Compound; Symmetry; System; experiment; Functional; Remark; Result
hexagonal Mg3BN3; -; Zn_Mg (4-fold site), 16.7% Zn doping; -; HSE; -; "lattice constant a 3.524 Å; lattice constant c 15.95 Å; mean distance from the doped site to its 4 nearest neighbours 2.089 Å; change in volume per atom -0.935 %"
Ag2CdSiS2Te2; Fmm2, no. 42; -; -; HSE; -; "lattice constant a 8.244 Å; lattice constant b 8.653 Å; lattice constant c 12.07 Å; density 5.212 g/cm³; mean distance to the nearest neighbour 2.411 Å; mean distance from Ag to its 4 nearest neighbours 2.683 Å"
CoNiCu2; P3m1, no. 156; Ga_Ni (next to 3 Co, 3 Cu and 6 Ni), 12.5% Ga doping; -; r²SCAN; -; "lattice constant a 2.494 Å; lattice constant c 16.47 Å; mean distance from the doped site to its 12 nearest neighbours 2.515 Å; change in volume per atom 0.808 %"
La3AgSnS7; P6_3, no. 173; As_S (site 3 of 3), 1 out of 28; -; r²SCAN; -; "lattice constant a 10.48 Å; lattice constant c 6.073 Å; mean distance from the doped site to its nearest neighbour 2.509 Å; change in volume per atom 0.519 %"
YSc2N3; P-3m1, no. 164; -; -; r²SCAN; -; "lattice constant a 3.283 Å; lattice constant c 8.041 Å"
Mg4Ta3TiN8; R-3m; -; -; r²SCAN; -; "lattice constant a 6.082 Å; lattice constant c 15.35 Å"
Ni3In; P6_3/mmc, no. 194; Sb_In, 1 out of 6; -; r²SCAN; -; "lattice constant a 5.275 Å; lattice constant c 4.185 Å; mean distance from the doped site to its 12 nearest neighbours 2.623 Å; change in volume per atom -0.427 %"
TiAl8; I4/mmm, no. 139; -; -; r²SCAN; -; "lattice constant a 8.578 Å; lattice constant c 3.894 Å; density 3.056 g/cm³; mean distance to the nearest neighbour 2.790 Å; shortest distance between two atoms 2.785 Å"
MgMnGe; P4/nmm, no. 129; -; a = 3.963, c = 6.55 Å (diffraction); GGA-PBEsol; -; "lattice constant a 3.828 Å; lattice constant c 6.444 Å; density 5.340 g/cm³; mean distance to the nearest neighbour 2.556 Å; shortest distance between two atoms 2.446 Å"
fergusonite YNbO4; C2/c; Mn substituting for Nb, 1 in 4; -; HSE; -; "lattice constant a 7.373 Å; lattice constant b 11.05 Å; lattice constant c 5.197 Å; mean distance from the doped site to its 4 nearest neighbours 1.697 Å; change in volume per atom -0.309 %"
CoAu5In2; Pm, no. 6; -; -; GGA-PBEsol; -; "lattice constant a 4.949 Å; lattice constant b 4.627 Å; lattice constant c 5.962 Å; density 15.49 g/cm³; mean distance to the nearest neighbour 2.812 Å; mean distance from In to its 12 nearest neighbours 2.894 Å"
Ca2Pd3Al4Ge; P-4m2, no. 115; -; -; r²SCAN; -; "lattice constant a 4.234 Å; lattice constant c 10.62 Å"
La3Cu4Al4; I-42m, no. 121; -; -; r²SCAN; -; "lattice constant a 7.697 Å; lattice constant c 7.694 Å"
A15 V3Au; Pm-3n, no. 223; Fe_V, 1 out of 24; -; GGA-PBEsol; -; "lattice constant a 4.799 Å; mean distance from the doped site to its 14 nearest neighbours 2.774 Å; change in volume per atom -0.584 %"
wolframite-type ScTaO4; -; Al_Ta, 1 out of 4; -; HSE; -; "lattice constant a 4.758 Å; lattice constant b 5.671 Å; lattice constant c 5.096 Å; mean distance from the doped site to its 6 nearest neighbours 1.911 Å; change in volume per atom -1.398 %"
Ga3Al5P5As3; Cm; Cd substituting for Ga (site 3 of 3), 1 in 6; -; r²SCAN; -; "lattice constant a 25.95 Å; lattice constant b 3.907 Å; lattice constant c 6.832 Å; mean distance from the doped site to its 4 nearest neighbours 2.563 Å; change in volume per atom 1.170 %"
CdHg2STe2; Imm2, no. 44; -; -; r²SCAN; -; "lattice constant a 4.507 Å; lattice constant b 4.513 Å; lattice constant c 18.86 Å; density 6.935 g/cm³; mean distance to the nearest neighbour 2.713 Å; shortest distance between two atoms 2.594 Å"
Hf2Zr2N3; Cm, no. 8; O_N (site 3 of 6), 1 out of 18; -; GGA-PBEsol; -; "lattice constant a 5.521 Å; lattice constant b 3.183 Å; lattice constant c 21.20 Å; mean distance from the doped site to its 6 nearest neighbours 2.334 Å; change in volume per atom 0.062 %"
CeSiO4; I41/amd; -; a = 6.96, c = 6.213 Å (zircon, powder, 300 K, high-pressure synchrotron XRD); HSE; -; "lattice constant a 6.961 Å; lattice constant c 6.194 Å; density 5.139 g/cm³; mean distance to the nearest neighbour 1.741 Å; shortest distance between two atoms 1.632 Å"
Sc3ZrSn2N2; P3m1, no. 156; -; -; r²SCAN; -; "lattice constant a 3.292 Å; lattice constant c 14.49 Å"
HP2-SiS2; -; -; -; GGA-PBEsol; -; "lattice constant a 7.341 Å; lattice constant b 7.537 Å; lattice constant c 14.66 Å; β of the conventional cell 102.3 °"
Sn5Ge7; P-4m2; Sb substituting for Ge (site 4 of 4), 1 in 14; -; r²SCAN; -; "lattice constant a 4.330 Å; lattice constant c 18.30 Å; mean distance from the doped site to its 4 nearest neighbours 2.842 Å; change in volume per atom 2.829 %"
Ruddlesden–Popper NaNdTiO4; P4/nmm, no. 129; -; a = 3.755, c = 12.848 Å; GGA-PBEsol; -; "lattice constant a 3.712 Å; lattice constant c 12.88 Å"
PdNi2Si2; P4/mbm, no. 127; -; -; r²SCAN; -; "lattice constant a 6.544 Å; lattice constant c 2.777 Å; density 7.819 g/cm³; mean distance to the nearest neighbour 2.380 Å; mean distance from Ni to its 13 nearest neighbours 2.605 Å"
CdHg6ZnSe8; P-42m; -; -; r²SCAN; -; "lattice constant a 6.104 Å; lattice constant c 12.24 Å"
Hf2Ni4ZnIn; -; (10-10) film, about 7 Å thick; -; GGA-PBEsol; -; "lattice constant a 4.151 Å; lattice constant b 7.868 Å; mean distance to the nearest neighbour 2.405 Å; height between the outermost atoms 5.820 Å"
A15 Nb3Ge; Pm-3n; Na substituting for Nb, 1 in 24; -; r²SCAN; -; "lattice constant a 5.157 Å; mean distance from the doped site to its 14 nearest neighbours 3.058 Å; change in volume per atom 0.568 %"
Sr3Sn2O7; Cmcm, no. 63; Cu_Sn, 1 out of 4; -; r²SCAN; -; "lattice constant a 20.33 Å; lattice constant b 5.736 Å; lattice constant c 5.663 Å; mean distance from the doped site to its 6 nearest neighbours 1.964 Å; change in volume per atom -3.076 %"
In5GaSb6; P1, no. 1; -; -; r²SCAN; -; "lattice constant a 6.477 Å; lattice constant b 7.939 Å; lattice constant c 9.181 Å"
Ba7Al13; P-3m1, no. 164; Hg_Al (11-fold site), 1 out of 26; -; r²SCAN; -; "lattice constant a 6.058 Å; lattice constant c 17.27 Å; mean distance from the doped site to its 11 nearest neighbours 3.262 Å; change in volume per atom 0.372 %"
KAlSiO4; I-4, no. 82; -; -; HSE; -; "lattice constant a 5.339 Å; lattice constant c 7.618 Å"
V3Co13; Amm2; -; -; GGA-PBEsol; doubtful; "lattice constant a 6.996 Å; lattice constant b 6.883 Å; lattice constant c 7.008 Å"